First-principles data

| Crystal | Space group | System | Method | Remark | Result | expt. |
|---|---|---|---|---|---|---|
| Hf₂ZrTiO₈ | Pm | Ta-for-Hf substitution (Ta_Hf) (site 1 of 2), 1 in 4 | RPBE | - | calculated largest spacing between adjacent energy levels near the Fermi level 3.173 eV; calculated occupied-unoccupied gap 0.000 eV | - |
| SnPt₃S₄Se₄ | P2/m | - | HSEsol | - | calculated largest spacing between adjacent energy levels near the Fermi level 0.622 eV; calculated occupied-unoccupied gap 0.622 eV | - |
| In5GaP6 | P-4m2 | neutral In vacancy (site 3 of 3), 24-atom cell | HSEsol | doubtful | calculated largest spacing between adjacent energy levels near the Fermi level 1.111 eV; total magnetic moment per cell 0.252 μ_B; largest atomic spin magnetic moment 0.029 μ_B | - |
| Ga2AlN3 | I-4m2 | P substituting for N (next to 4 Ga), 1 in 15 | DFT (PBEsol) | - | calculated largest spacing between adjacent energy levels near the Fermi level 2.083 eV; calculated occupied-unoccupied gap 2.083 eV | Ga2AlN3 (alloy, P63mc): band gap 4.09 eV (film, photoluminescence peak) |
| wurtzite CuH | - | neutral O at an interstitial site (Oᵢ), 48-atom cell | HSE06 hybrid DFT | - | calculated largest spacing between adjacent energy levels near the Fermi level 1.692 eV; calculated occupied-unoccupied gap 1.692 eV | - |
| zinc-blende BSb | - | - | HSE06@PBE | - | calculated largest spacing between adjacent energy levels near the Fermi level 1.224 eV; calculated occupied-unoccupied gap 1.224 eV | - |
| ZnCdTe₂ | R3m | neutral vacant Te site (Va_Te) (next to 1 Cd and 3 Zn), 28-atom cell | PBE0@PBE | - | calculated largest spacing between adjacent energy levels near the Fermi level 2.417 eV; calculated occupied-unoccupied gap 2.417 eV | - |
| SnSb₂Te₄ | - | 2D sheet | DFT (PBEsol) | - | calculated largest spacing between adjacent energy levels near the Fermi level 0.562 eV; calculated occupied-unoccupied gap 0.562 eV | - |
| Sn₃GeO₈ | Immm | - | HSE06 hybrid DFT | - | calculated largest spacing between adjacent energy levels near the Fermi level 2.711 eV; calculated occupied-unoccupied gap 2.711 eV | - |
| cubic spinel Ge₃N₄ | - | C-for-N substitution (C_N), 12.5% C | PBEsol+D3(BJ) | doubtful: the moment doesn't fit the electron count, so bands are partly filled on this k-mesh | calculated largest spacing between adjacent energy levels near the Fermi level 0.857 eV; calculated occupied-unoccupied gap 0.000 eV | - |
| Cd₂Zn₂SiGeS₈ | C2/m | Sb-for-Ge substitution (Sb_Ge), 1 in 4 | HSE06 hybrid DFT | doubtful | calculated largest spacing between adjacent energy levels near the Fermi level 0.530 eV; total magnetic moment per cell 1 μ_B | - |
| MgZn₂Te₃ | Imm2 | - | PBE0@PBE | - | calculated largest spacing between adjacent energy levels near the Fermi level 3.168 eV; calculated occupied-unoccupied gap 3.168 eV | - |
| tsumoite (BiTe) | - | neutral vacant Bi site (Va_Bi) (site 1 of 3), 36-atom cell | PBE+D3(BJ) | doubtful: the moment doesn't fit the electron count, so bands are partly filled on this k-mesh | calculated largest spacing between adjacent energy levels near the Fermi level 0.245 eV; calculated occupied-unoccupied gap 0.000 eV | - |
| alpha-B₆O | - | - | mBJ | - | calculated largest spacing between adjacent energy levels near the Fermi level 2.418 eV; calculated occupied-unoccupied gap 2.418 eV | - |
| W₂Mo₂Se₇Te | P3m1 | neutral vacant Se site (Va_Se) (site 5 of 7), 36-atom cell | r2SCAN+D3(BJ)-ATM | - | calculated largest spacing between adjacent energy levels near the Fermi level 0.617 eV; calculated occupied-unoccupied gap 0.617 eV | - |
| YScAlN₃ | P3m1 | neutral antisite Y on the Sc sublattice (Y_Sc), 24-atom cell | DFT-LDA | - | calculated largest spacing between adjacent energy levels near the Fermi level 0.223 eV; calculated occupied-unoccupied gap 0.223 eV | - |
| cinnabar HgTe | P3₁21 | Se-for-Te substitution (Se_Te), 1 in 12 | HSE06@PBE | - | calculated largest spacing between adjacent energy levels near the Fermi level 0.796 eV; calculated occupied-unoccupied gap 0.796 eV | undoped HgTe (F-43m): band gap 0.0 eV (300 K) |
| matlockite (PbFCl) | P4/nmm | neutral Pb interstitial, 24-atom cell | RPBE | - | calculated largest spacing between adjacent energy levels near the Fermi level 1.050 eV | undoped PbFCl (P4/nmm): band gap 5.2 eV (single crystal, reflection spectroscopy) |
| Ba2SnTiO6 | Fm-3m | - | PBE0 | - | calculated largest spacing between adjacent energy levels near the Fermi level 4.840 eV; calculated occupied-unoccupied gap 4.840 eV | - |
| CsRbIn2Te4 | C2 | P substituting for Te (site 2 of 2), 1 in 16 | DFT (PBE) | - | calculated largest spacing between adjacent energy levels near the Fermi level 1.163 eV; calculated occupied-unoccupied gap 0.170 eV | - |
| ZrTi₃O₈ | Cmmm | neutral antisite Zr on the Ti sublattice (Zr_Ti) (site 1 of 2), 24-atom cell | HSEsol | - | calculated largest spacing between adjacent energy levels near the Fermi level 3.660 eV; calculated occupied-unoccupied gap 3.660 eV | - |
| WSSe | Pm | - | rVV10 | - | calculated largest spacing between adjacent energy levels near the Fermi level 0.861 eV; calculated occupied-unoccupied gap 0.861 eV | WSSe (P3m1): optical gap 1.89 eV (film, 1 layer, 4 K, reflectance contrast and photoluminescence) |
| MgPbO2 | P4mm | neutral Pb vacancy, 32-atom cell | HSE06@PBE | - | calculated largest spacing between adjacent energy levels near the Fermi level 1.570 eV; calculated occupied-unoccupied gap 1.570 eV | - |
| tetragonal TlInSe2 | I4/mcm | Mg substituting for Tl, 25% Mg | DFT (PBE) | - | calculated largest spacing between adjacent energy levels near the Fermi level 0.229 eV; calculated occupied-unoccupied gap 0.000 eV | undoped TlInSe2 (I4/mcm): band gap 1.2 eV (indirect) |